Simulation summary

## O6 Sc1 Y3 (P-3m1)
HSEsol results
calculated smallest direct gap: 4.828 eV

## MgZnSi2O6 (R3)
DFT-LDA results
me*: 0.41 m_e

## As1 Ba1 Cd2 P1 (P4mm)
r2SCAN meta-GGA results
mh* (harmonic average over directions): 0.395 m_e

## KBr (Fm-3m), on the lattice of RbBr
GW (G₀W₀@PBE) results
calculated smallest direct gap: 6.898 eV
expt.: unstrained KBr (Fm-3m): band gap 7.4 eV

## Al4 Ba1 (I4/mmm)
revPBE results
remark: without LO-TO splitting
highest-frequency Γ mode without LO–TO splitting: 327 cm⁻¹

## rhombohedral bismuth (R-3m), +3% [1-100]/[0001] shear strain
DFT-LDA results
mean nearest-neighbour (NN) spacing: 3.038 Å
shortest Bi–neighbor distance in the first coordination shell: 3.038 Å
longest Bi–neighbour distance in the first coordination sphere: 3.522 Å

## Ca1 O4 Sn2 Zn1 (I4mm), -1% biaxial strain parallel to (001)
PBE+D3(BJ) results
out-of-plane strain ε⊥ for the (001) orientation: 1.355 %

## SiGe (P3m1)
DFT (PBEsol) results
lowest optical phonon frequency at Γ (imaginary shown as negative): 63.45 cm⁻¹

## luberoite (Pt5Se4)
AM05 results
D(E) averaged from about 0.4 eV below to about 0.4 eV above EF: 0.340 states/eV per atom

## aluminum antimonide
DFT (PBEsol) results
remark: without LO-TO splitting
highest-frequency Γ mode without LO–TO splitting: 312 cm⁻¹
expt.: highest zone-centre phonon 319 cm⁻¹ (infrared reststrahlen reflectivity)

## lithium phosphate (I4/mmm)
PBE+rVV10L results
mh* (harmonic average over directions): 1.436 m_e

## Ga1 In1 Mn2 Ni4 (R-3m), -1.2% axial strain in the [1-100] direction
DFT (PBEsol) results
c lattice constant: 20.39 Å
mass per unit volume: 8.848 g/cm^3
mean nearest-neighbour (NN) spacing: 2.449 Å
shortest Mn–neighbor distance in the first coordination shell: 2.453 Å
longest Mn–neighbour distance in the first coordination sphere: 2.953 Å
mean lateral strain ε_lat: 0.483 %

## lutetium chromite (R-3c)
DFT (PBE) results
largest on-site spin moment: 2.626 μ_B
expt.: LuCrO3 (orthorhombic perovskite, Pnma): ordered moment 2.5 μB (for Cr, neutron diffraction)

## Mo1 Ni1 (R-3m)
DFT (PBEsol) results
mass per unit volume: 9.853 g/cm^3
mean nearest-neighbour (NN) spacing: 2.640 Å
length of lattice vector a: 2.640 Å
c lattice constant: 12.96 Å
avg. NN distance at the Ni site (12 neighbors): 2.641 Å

## Al1 Ga1 N4 Sc2 (Pmmm), under 5 GPa
DFT (PBEsol) results
length of lattice vector a: 3.040 Å
lattice constant b: 4.314 Å
c lattice constant: 6.087 Å
mass per unit volume: 5.047 g/cm^3
mean nearest-neighbour (NN) spacing: 2.132 Å
avg. NN distance at the Ga site (6 neighbors): 2.186 Å

## rhombohedral antimony (R-3m), +1% axial strain in the [11-20] direction
DFT (PBE) results
lowest optical phonon frequency at Γ (imaginary shown as negative): 104.2 cm⁻¹

## B2 BeNi, -0.8% biaxial strain parallel to (001)
DFT (PBEsol) results
mass per unit volume: 6.541 g/cm^3
mean nearest-neighbour (NN) spacing: 2.235 Å
shortest Be–neighbor distance in the first coordination shell: 2.235 Å
longest Be–neighbour distance in the first coordination sphere: 2.235 Å
out-of-plane strain ε⊥ for the (001) orientation: 1.280 %
expt.: unstrained BeNi (B2, Pm-3m): density 6.25 g/cm³

## Mg6CdZnSe8 (Cmmm)
MACE-MPA-0 (machine-learned potential) results
mean atomic volume: 21.0 Å³ per atom

## Ge3 Si7 Sn4 (R3m)
DFT (PBE) results
remark: doubtful
D(E) averaged from about 0.4 eV below to about 0.4 eV above EF: 0.119 states/eV per atom

## corundum-type gallium oxide, +2% axial strain in the [0001] direction
PW91 results
calculated smallest direct gap: 2.862 eV
expt.: unstrained Ga2O3 (corundum, R-3c): smallest direct gap 5.32 eV

## Cu1 Ga1 S1 Se1 (P3m1), +1.5% [0001] uniaxial strain, lateral dimensions fixed
DFT (PBEsol) results
D(E) averaged from about 0.2 eV below to about 0.2 eV above EF: 0.252 states/eV per atom
average Fermi velocity: 2.379 10⁵ m/s
energy difference ΔE with respect to the unstrained lattice: 1.914 meV/atom
axial stress under uniaxial loading (tensile positive): 2.110 GPa

## LaFeO3 (P3m1), on the lattice of LaScO3
DFT (PBEsol) results
net magnetization: 1.00 μB per atom
expt.: unstrained LaFeO3 (orthorhombic perovskite, Pnma): saturation moment per atom 0.0088 μB (single crystal, in a saturating field, weak ferromagnetic moment of canted antiferromagnet, bulk)

## moschelite (mercurous iodide)
WC results
calculated band-gap energy: 1.37 eV
expt.: band gap 2.37 eV (at 300 K, by optical absorption, on a single crystal)

## Ge2 S1 Se3 Sn2 (Pm)
r2SCAN+rVV10 results
shortest Se–neighbor distance in the first coordination shell: 2.571 Å
longest Se–neighbour distance in the first coordination sphere: 2.756 Å